* YAu$_{4}$ [C2/m], (100) surface, slab thickness = 10.0 Å: HSE06 WF 4.47 eV
* Ba$_{2}$HfS$_{4}$ [P2$_{1}$/m], As-for-S substitution (site 1 of 3), 1/16 substitution: r2SCAN+D3(BJ)-ATM net magnetic moment of the simulation cell (spin only) 1 Bohr magnetons, maximum atom-resolved spin moment 0.438 Bohr magnetons
* BaGa$_{2}$Si$_{2}$ [Cmcm]: r²SCAN electronic DOS in a window of about ±0.2 eV centered on the Fermi energy 0.132 states/eV per atom
* Ag$_{2}$CdSiS$_{4}$ [Pmn2$_{1}$], Bi-for-S substitution (site 1 of 3), 1/16 substitution: r2SCAN+D3(BJ) calculated max. energy gap near E$_{F}$ 0.387 eV, calculated HOMO-LUMO energy gap ΔE$_{HL}$ 0.387 eV; vs experimental value: undoped Ag2CdSiS4 (Pmn21): band gap 2.56 eV (powder, diffuse reflectance)
* Zr$_{5}$RuSb$_{3}$ [P6$_{3}$/mcm], Pb-for-Sb substitution, 1/12 substitution: rev-vdW-DF2 electronic DOS in a window of about ±0.4 eV centered on the Fermi energy 0.707 states/eV per atom
* TaMn2Si [Fm-3m]: PBEsol+SOC net spin moment 0.24 μB/atom
* GeSi2 [Amm2]: HSE06 calculated max. energy gap near E$_{F}$ 0.854 eV, calculated HOMO-LUMO energy gap ΔE$_{HL}$ 0.854 eV
* SrLaIr$_{2}$Ge$_{4}$ [Amm2], (010) surface, slab thickness = 11.0 Å: HSE06 electronic DOS in a window of about ±0.2 eV centered on the Fermi energy 0.456 states/eV per atom
* Mn$_{4}$N$_{3}$ [I4/mmm], Cr-for-Mn substitution (5-fold site), 1/20 substitution: r²SCAN electronic DOS in a window of about ±0.4 eV centered on the Fermi energy 0.363 states/eV per atom, near-E$_{F}$ spin polarization 45.94 %, net magnetic moment of the simulation cell (spin only) 2.812 Bohr magnetons, maximum atom-resolved spin moment 3.497 Bohr magnetons
* In$_{4}$P$_{3}$Sb [P1], Sn-for-Sb substitution, 1/4 substitution: HSE06 calculated HOMO-LUMO energy gap ΔE$_{HL}$ 0.000 eV
* MoTe$_{2}$ [P$\bar{6}$m2], nanosheet, 2 monolayers: LDA electron effective mass 0.53 m₀
* Sc6WSb2 [P31m], neutral Sb-on-Sc antisite (12-fold site), 27-atom cell, from the pure elements: r2SCAN+D3(BJ)-ATM formation energy E$_{f}$ 0.69 eV
* CaPtPdGa$_{2}$ [I$\bar{4}$m2], Sn-for-Ga substitution, 1/10 substitution: BEEF-vdW electronic DOS in a window of about ±0.4 eV centered on the Fermi energy 0.501 states/eV per atom
* TiNiCuAl, slab model of the (110) surface, around 8 Å in thickness: r²SCAN WF 4.38 eV
* hawleyite (CdS), Pb-for-Cd substitution, 1/16 substitution: mBJ calculated max. energy gap near E$_{F}$ 2.106 eV, calculated HOMO-LUMO energy gap ΔE$_{HL}$ 2.106 eV; vs experimental value: undoped CdS (F-43m): band gap 2.5 eV
* Cs$_{4}$CuBr$_{3}$ [Cmmm]: PBEsol average electronic part of the relative permittivity 3.069, long-wavelength refractive index n$_{∞}$ averaged over polarisation directions 1.752